r2SCAN+rVV10 predicts that the NiAgCu₃(112̄0) surface [R3m] (6.5 Å thin film) has a magnetic moment of 0.14 Bohr magnetons per atom. HSE06 gives the (010) surface of PbCd2ZnSe4 [Cm] (6.4 Å film) an electron affinity (EA) of 3.35 eV. HSE06 gives a neutral Mg antisite on the Cd site (Mg_Cd) (site 2 of 2) in Mg₂CdZnO₄ [Pm] (32-atom supercell, referenced to the pure elements) (remark: doubtful: it includes the strain energy of another functional's geometry) a formation energy E_f of -3.55 eV. r2SCAN+SOC gives the (100) surface of Zr3Ta2C5 [C2/m] (18.7 Å film) a work function of 4.67 eV. BEEF-vdW gives Sr₃CoIrO₆ [R3̄c] a DOS near EF (about ±0.4 eV) of 0.475 states/eV per atom, a spin polarization near EF of -61.48 % and a largest on-site spin moment of 2.594 Bohr magnetons. Measurements on Sr3CoIrO6 (R-3c) find an ordered moment of 3.6 μB (for Co, 4 K, neutron powder diffraction). HISS gives Sc₄PdCu₂Ga [R3̄m] a DOS near EF (about ±0.2 eV) of 0.524 states/eV per atom. MS-PBEl predicts that Au₉CuIn₂ [P4/mmm] has a DOS near EF (about ±0.4 eV) of 0.324 states/eV per atom. PET-OMat-S (machine-learned potential) gives Ta substituting for Nb in HfNb2Mo3 [P4/mmm] (1 in 8) a substitution energy of -0.16 eV.